Computed values

(221) Sr6Bi3O surface (Cmc21, #36) by RPBE → adsorption energy of whole N2 in RPBE -0.21 eV
Hf2Ta2C3 (C2/m, #12) by r2SCAN meta-GGA → volume 13.3 Å³/atom
(100) Sr11Pb4Ti10O35 surface (I4, #79) by r2SCAN meta-GGA → surface energy 1.06 J/m2
CaPbMgWO6 (Pc, #7) by r2SCAN+U, scaled to measurement → energy of Mn²⁺'s emission from r2SCAN+U 1.64 eV
(112) TaIrGe surface (Pnma, #62) by r2SCAN meta-GGA → surface energy 1.78 J/m2
CuInZrSe2S (Pnma, #62) by r2SCAN+rVV10 → volume 22.7 Å³/atom
AgCrSe2 (R3m) by r2SCAN+rVV10 → magnetic moment 0.00 μB/atom [measured: saturation moment per atom = 0.7 μB (hexagonal delafossite-type, polar R3m, single crystal, in a saturating field, pulsed-field magnetization)]
(001) Pd4Cu5Au11 surface (C2/m, #12), slab: large by RPBE → adsorption energy of H by RPBE 0.22 eV, adsorption energy of O by RPBE 2.14 eV, adsorption energy of H less that of O by RPBE -1.93 eV
MgSc2Te4 (Pnma, #62) by r2SCAN+rVV10 → volume 30.6 Å³/atom
TiTa2C2 (R-3m, #166) by r2SCAN meta-GGA → formation energy -0.85 eV/atom
Zn2Be2SeS3 (P21) by r2SCAN+rVV10 → density 3.88 g/cm³, cohesive energy 3.91 eV/atom
(011) YBi15O24 surface (Pm, #6) by HSE06, as a correction to r2SCAN+rVV10 (remark: from the mean of two faces 0.5 eV apart; a learned potential puts a cut that couldn't be used 0.16 J/m² lower; the crystal distorts in a learned potential) → ionisation energy by HSE06 6.34 eV, electron affinity by HSE06 at the most stable face 3.90 eV
Nb7S12F (P31m) by r2SCAN+rVV10 → volume 22.0 Å³/atom
Y3Os (Pnma, #62) by r2SCAN meta-GGA → volume 26.9 Å³/atom
Fe2Au (I41/amd, #141) by r2SCAN meta-GGA → shear modulus 50 GPa, Young's modulus 135 GPa
VMoAl3Si (C2, #5) by r2SCAN meta-GGA → largest atomic moment 1.53 μB, magnetisation 0.00 T, size of the spin polarisation at Fermi level 0.00 %, lead of parallel spins over the best other order -102 meV per magnetic atom